PBE+D3(BJ) run on NbW2MoSe8 in P3m1 finished: heat of formation = -0.65 eV per atom
DFT-PBEsol run on K2Na2OI2 in #139 (remark: doubtful) finished: mh* (harmonic average over directions) = 1.444 m₀
DFT-PBEsol run on FeGaO3 in #155 (remark: not the ground state) finished: magnetic moment = 0.97 μB per atom [measured: FeGaO3 (orthorhombic Pc2_1n, Pna21): saturation moment per atom = 0.09 μB (ceramic, 5 K, vibrating sample magnetometry)]
DFT (LDA) run on Sn2PtS5Se in #156, uniaxially strained by -0.5% along [0001] finished: theoretical Eg = 0.31 eV
DFT-PBEsol run on Na3V6N11 in #100, external pressure of 4 GPa finished: mh* (harmonic average over directions) = 1.523 m₀
rev-vdW-DF2 run on B2NP in #187 finished: density = 2.240 g cm⁻³, average nearest-neighbour interatomic distance = 1.687 Å, lattice parameter a = 2.922 Å, unit cell dimension c = 6.678 Å, average B-site bond length (3 nearest neighbors) = 1.687 Å
rigid-ion Morse (force field) run on SnSi3O8 in C2/m, +1% uniaxial strain along [010] finished: elastic strain energy = 0.970 meV atom⁻¹, uniaxial stress (+ tensile, − compressive) = 3.327 GPa
DFT-PBE run on LaCo9Ge4 in #140 finished: heat of formation = -0.27 eV per atom
PBE+D3(BJ) run on LiH2N in #56 finished: relative total energy (I-4 phase taken as zero) = 20.32 meV atom⁻¹
PET-OMat-S (machine-learned potential) run on ZrTi4N5 in #139 finished: atomic volume = 10.2 Å³ per atom
DFT (r2SCAN) run on ScH2Cl in #191 finished: N(E) within ~0.2 eV of EF = 0.063 states/eV per atom
PBE0 run on InAlSb2 in #160 finished: theoretical Eg = 1.91 eV
SCAN run on Si5GeSb8 in #6, uniaxially strained by +1% along [100] (remark: doubtful) finished: N(E) within ~0.4 eV of EF = 0.287 states/eV per atom
DFT (r2SCAN) run on Ce3In in #221 finished: magnetic moment = 0.98 μB per atom
LAK run on NbZr2O6 in #71, (001) in-plane biaxial strain of -2.4% finished: N(E) within ~0.2 eV of EF = 0.633 states/eV per atom, elastic strain energy = 17.47 meV atom⁻¹, mean biaxial stress (tension positive) = -10.52 GPa
DFT-PBEsol run on ZnCNi3 in #221 finished: atomic volume = 10.3 Å³ per atom
DFT-PBE run on MgZnSe2 in P63mc finished: lattice parameter a = 4.148 Å, unit cell dimension c = 13.56 Å, density = 4.070 g cm⁻³, average nearest-neighbour interatomic distance = 2.512 Å, minimum first-shell coordination distance d_min of Zn = 2.485 Å, distance from zinc to the furthest atom in its first coordination sphere = 2.525 Å
PBE+U run on CsLiWO4 in F-43m (remark: without LO-TO splitting) finished: highest phonon wavenumber at q = 0 (without LO–TO splitting) = 955 cm^-1
hybrid DFT (HSE06) run on Ti2N2ClBr in Pmm2, -0.75% biaxial strain in the (001) plane finished: theoretical direct band gap = 1.581 eV
SCAN run on SnGeO4 in #166 finished: effective mass of electrons = 0.32 m₀
SevenNet-0 (machine-learned potential) run on LaPd2Ge2 in #139 finished: heat of formation = -0.88 eV per atom
DFT-PBE run on Cs4InNbBr12 in #166, uniaxial ε_[11-20] = +1.6%, ε⊥ = 0 finished: elastic strain energy = 0.206 meV atom⁻¹, uniaxial stress (+ tensile, − compressive) = 0.157 GPa
LAK run on Ta2Cr3NbC6 in Pmmm, +1.5% uniaxial strain along [010] finished: magnetic moment = 0.63 μB per atom
DFT-PBE run on hexagonal Ti5Si3 finished: N(E) within ~0.4 eV of EF = 0.686 states/eV per atom
SCAN run on Ti4MoN5 in #166 (remark: doubtful: it includes the strain energy of another functional's geometry) finished: heat of formation = -1.64 eV per atom
DFT (LDA) run on TaSe2, sheet finished: N(E) within ~0.2 eV of EF = 0.792 states/eV per atom
Stillinger-Weber (force field) run on Cd2SSe in #156, (0001)-plane biaxial strain: +2.25%, cell clamped out of plane (remark: without LO-TO splitting) finished: highest phonon wavenumber at q = 0 (without LO–TO splitting) = 350 cm^-1
DFT-PBE run on BaSrMoWO8 in #82 finished: effective mass of electrons = 2.28 m₀
HSE06@PBE run on CaSn2CdO4 in #6, external pressure of 3 GPa finished: theoretical direct band gap = 1.985 eV
DFT-PBEsol run on InAlO3 in #167 finished: incompressibility = 195 GPa
DFT-PBEsol run on ZrSnS2Se2, sheet, uniaxially strained by +1% along a shortest lattice vector finished: lattice parameter a = 3.713 Å, b = 6.509 Å, average nearest-neighbour interatomic distance = 2.590 Å, thickness between the outermost atoms = 3.197 Å, minimum first-shell coordination distance d_min of Se = 2.683 Å, distance from selenium to the furthest atom in its first coordination sphere = 2.733 Å
LAK run on KCNTe in #57 finished: mh* (harmonic average over directions) = 1.472 m₀